Computed values

formula, space group, system, functional, V/N [Å³/atom], lab value
orthorhombic RbInH2, "Pnma, No. 62", -, r2SCAN meta-GGA, 23.8, -
tetragonal Pd8Zn, "I4/mmm, No. 139", -, r2SCAN meta-GGA, 14.7, -
trigonal Ta4VGeC4, "P3m1, No. 156", treated as non-magnetic, r2SCAN meta-GGA, 11.8, -
monoclinic Li2Mo3N2S4, "Cm, No. 8", -, r2SCAN+rVV10, 13.5, -
NaGd3F10, R3, -, DFT (PBE), 13.2, -
orthorhombic Y4Rh4Si7, "Pmma, No. 51", -, r2SCAN meta-GGA, 18.0, -
monoclinic KCrBr3, "P2_1/c, No. 14", -, r2SCAN meta-GGA, 29.2, -
Li2SrAs2, P21/m, -, r2SCAN+rVV10, 20.2, -
NaNb2O4, Pmm2, -, r2SCAN meta-GGA, 12.7, -
orthorhombic MnPtO4, "Fdd2, No. 43", -, r2SCAN+U, 10.0, -
TlSe-type InGaSe2, -, -, r2SCAN meta-GGA, 26.1, -
double perovskite La2NiRuO6, -, -, r2SCAN+U, 12.3, volume 12.28 Å³/atom (diffraction)
K2NiH7, R-3m, -, DFT (PBE), 13.5, -
monoclinic CsOs(PO4)2, "C2/m, No. 12", -, r2SCAN meta-GGA, 15.7, -
monoclinic SrLu2GeO6, "P2_1, No. 4", -, r2SCAN meta-GGA, 12.2, -
monoclinic Li3Cu3Mn2O10, "C2/m, No. 12", -, r2SCAN+U, 9.6, -
trigonal NaCaScF6, "P3, No. 143", -, r2SCAN meta-GGA, 11.2, -
cubic K6BeSi8, "Pa-3, No. 205", -, r2SCAN meta-GGA, 32.2, -
Cs5TlTe3, Cm, -, DFT (PBE), 57.5, -
hexagonal LuMgAu, "P-62m, No. 189", -, r2SCAN meta-GGA, 21.5, -
trigonal Cs2Au2Bi, "P-3m1, No. 164", -, r2SCAN meta-GGA, 40.4, -
cubic Cs2AgAu, "Fm-3m, No. 225", -, r2SCAN+rVV10, 38.7, -
tetragonal USc2Rh5B2, "P4/mbm, No. 127", -, r2SCAN meta-GGA, 14.6, -
AgPO3, P212121, -, DFT (PBE), 16.2, "AgPO3 (P21/c): volume 13.24 Å³/atom (293 K, diffraction)"